Calculated properties

GGA-PBEsol predicts that MoCdInF$_{6}$ (space group P312) has a volume of 18.0 Å3/atom.
LDA predicts that Br (space group Fmmm) (at 2 gigapascals) has a volume of 26.9 Å3/atom. When Br (Cmce) at ambient pressure is measured, the volume is 32.57 Å³/atom (123 K, diffraction).
HSE predicts that Ge$_{3}$Sn$_{3}$C$_{2}$ (space group Cm) has an electronic DOS in a window of about ±0.2 eV centered on the Fermi energy of 0.077 states/eV per atom.
GGA-PBEsol predicts that RaCd$_{2}$Sb$_{2}$ (space group P$\bar{3}$m1) (at 2 gigapascals) has an electronic DOS in a window of about ±0.2 eV centered on the Fermi energy of 0.032 states/eV per atom.
MACE-MPA-0 (machine-learned potential) gives InSiO$_{3}$ (space group P$\bar{3}$1m) a volume of 14.1 Å3/atom.
MEAM (force field) gives VPd (space group Pmma) (+0.75% axial strain in the [100] direction) (remark: without LO-TO splitting) a highest-frequency Γ mode without LO–TO splitting of 255 cm-1.
PET-OMAD-S (machine-learned potential) gives cubic Hf$_{3}$N$_{4}$ (+1.5% axial strain in the [110] direction) an elastic strain energy of 2.352 meV per atom and a σ$_{uniaxial}$ (tensile > 0) of 4.680 GPa.
optB88-vdW predicts that Cu2HOCl (space group P4mm) has a calculated lowest direct band-gap energy E$_{dir}$ of 0.650 eV.
GGA-PBEsol predicts that K$_{2}$CaBr$_{4}$ (space group C2/m) has a low-frequency dielectric constant of 6.9.
HSE predicts that Pd$_{3}$Sn$_{4}$ (space group C2/m) has a calculated band gap of 0.00 eV.
r²SCAN predicts that B3 BeTe (shear strain of +0.75% between the [110] and [001] directions) has an average nearest-neighbor distance of 2.447 angstrom, a minimum first-shell coordination distance d$_{min}$ of Te of 2.447 angstrom and a longest Te bond length in the first coordination shell of 2.457 angstrom.
r²SCAN gives BiGaO$_{3}$ (space group Cm) a low-frequency dielectric constant of 35.7.
r²SCAN gives LiBiSSe (space group R3m) a ρ of 5.922 g/cm^3, an average nearest-neighbor distance of 2.792 angstrom, an a-axis length of 4.038 angstrom, a c lattice constant of 19.47 angstrom and an average of the 6 shortest interatomic distances from the Li site of 2.800 angstrom.
rVV10+SOC predicts that Ba$_{2}$HfS$_{2}$Se$_{2}$ (space group I4/mmm) has a hole effective mass (harmonic mean over directions) of 0.454 m_e, an isotropic shear modulus μ (Hill approximation) of 28.66 GPa, an E$_{Hill}$ of 73.55 GPa, a single-crystal elastic constant C11 of 119.9 GPa and a single-crystal elastic constant C12 of 31.36 GPa.
r²SCAN predicts that Al$_{7}$NP$_{6}$ (space group I$\bar{4}$m2) has a hole effective mass (harmonic mean over directions) of 0.397 m_e.
PET-OMAD-S (machine-learned potential) predicts that Ag$_{2}$ZnSiS$_{4}$ (space group I$\bar{4}$) has a single-crystal elastic constant C44 of 24.73 GPa, a polycrystalline Poisson's ratio ν (Hill average) of 0.367, a longitudinal sound velocity v$_{l}$ (polycrystalline) of 4.670 km s⁻¹, a S-wave velocity of the polycrystalline material of 2.139 km s⁻¹ and an elastic Debye temperature θ$_{D}$ of 263.7 K.
PBE0 predicts that Ag$_{2}$BiGaSe$_{4}$ (space group I$\bar{4}$) (remark: doubtful: the cell is unstable against strain in DFT) has a single-crystal elastic constant C11 of 55.47 GPa, a single-crystal elastic constant C12 of 41.11 GPa, a single-crystal elastic constant C13 of 42.21 GPa, a single-crystal elastic constant C33 of 59.38 GPa and a single-crystal elastic constant C44 of -5.12 GPa.
GGA-PBEsol predicts that Ir3Ni2 (space group C2/m) (remark: without LO-TO splitting) has a highest-frequency Γ mode without LO–TO splitting of 245 cm-1.
MACE-MPA-0 (machine-learned potential) predicts that Mg$_{6}$In$_{2}$C (space group P4/mmm) has a lowest zone-center optical phonon frequency (negative if imaginary) of 72.31 cm-1.
HSE predicts that RbAg$_{2}$YCl$_{6}$ (space group R$\bar{3}$) has a bulk elastic modulus of 14 GPa.
DD-r²SCANH predicts that CsPb$_{2}$F$_{5}$ (space group I4/mmm) has a calculated lowest direct band-gap energy E$_{dir}$ of 6.431 eV.
PBEsol+D3(BJ) predicts that MgSn8 (space group I4/mmm) (on the lattice of MgIn8) (remark: doubtful) has an electronic DOS in a window of about ±0.2 eV centered on the Fermi energy of 0.509 states/eV per atom.
GW (G₀W₀@r²SCAN) predicts that wurtzite BP (-2.4% axial strain in the [0001] direction) has a calculated band gap of 1.81 eV. Measurements on unstrained BP (F-43m) find a band gap of 2.0 eV (300 K).
r²SCAN predicts that Sr$_{2}$Hf$_{3}$O$_{8}$ (space group C2/m) has an average distance d$_{avg}$ from Sr to the 6 nearest atoms of 2.538 angstrom.
GGA-PBEsol gives Rb4SSe (space group P4/mmm) (-0.5% biaxial strain in the (001) plane) a calculated lowest direct band-gap energy E$_{dir}$ of 1.892 eV.
vdW-DF3-opt1 gives SnGeO$_{4}$ (space group Pmn2$_{1}$) a calculated lowest direct band-gap energy E$_{dir}$ of 1.030 eV.
GGA-PBEsol predicts that Rb2ZnGeSe4 (space group I-42m) (-2% biaxial strain in the (100) plane) has a low-frequency dielectric constant of 8.9.
GGA-PBEsol gives BaVNiP2 (space group I-4m2) (-0.8% biaxial strain in the (110) plane) (remark: without LO-TO splitting) a highest-frequency Γ mode without LO–TO splitting of 424 cm-1.
r²SCAN predicts that SrBr$_{3}$ (space group P$\bar{1}$) has a volume of 36.0 Å3/atom.
GGA-PBEsol predicts that SnPb$_{4}$Se$_{2}$Te$_{3}$ (space group R3m) has a lowest zone-center optical phonon frequency (negative if imaginary) of 31.98 cm-1.
SevenNet-l3i5 (machine-learned potential) predicts that Hf$_{2}$TiSiC$_{4}$ (space group P3m1) (at 8 gigapascals) (remark: doubtful: it relaxed to a cell whose proportions differ from the given one's by over 8%) has a volume of 13.0 Å3/atom.
r²SCAN+rVV10 gives Ca$_{3}$GaO (space group Pm$\bar{3}$m) ((001) plane strained biaxially by -0.8%) (remark: doubtful: the k-mesh, or the interpolation on it, may be too coarse) an elastic strain energy of 1.153 meV per atom and an avg. in-plane stress (+ = tension) of -0.865 GPa.